Computed values

crystal, space group, system, theory, result, experimental value
Pb3TiZr2O9, Cmmm, external pressure of 3 GPa, r2SCAN, unit-cell parameter a 5.766 angstrom; unit-cell edge length b 17.38 angstrom; cell length c 4.050 angstrom; calculated density 8.148 g/cm^3; mean distance to the closest neighbouring atom 2.110 angstrom; shortest O nearest-neighbour distance 1.938 angstrom, -
A-type La2O3, -, -, optB88-vdW, volume 16.6 A^3/atom, La2O3 (Ia-3): volume = 18.62 Å³/atom (diffraction)
TaReSe3Te, P3m1, -, PBE+D3(BJ), volume 21.6 A^3/atom, -
CoAl, Pm-3m, with the lattice vectors of RuAl, PBE, Debye temperature (elastic) 430.1 K, "unstrained CoAl (Pm-3m): Debye temperature = 630 K (calorimetric, adiabatic low-temperature calorimetry)"
PtSe2, -, sheet, PBEsol, E_vac − E_VBM 5.72 eV, -
Ga2YBN4, Cm, -, PBEsol, formation energy per atom -0.52 eV/atom, -
YSc2AlN4, P2/m, -3% strain applied along the [010] axis, PBEsol, unit-cell parameter a 5.553 angstrom; unit-cell edge length b 3.085 angstrom; cell length c 5.598 angstrom; calculated density 4.837 g/cm^3; mean distance to the closest neighbouring atom 2.174 angstrom; shortest Sc nearest-neighbour distance 2.162 angstrom, -
HfSi2C3, P6_3mc, -, PBEsol, CBM effective mass 0.66 m0, -